RbC6HO4Cl2·2H2O (P21/c): theory against experiment

Volume. Calculations give 11.75 Å³/atom with r2SCAN+rVV10. Experiment gives 12.49 Å³/atom (293 K, diffraction).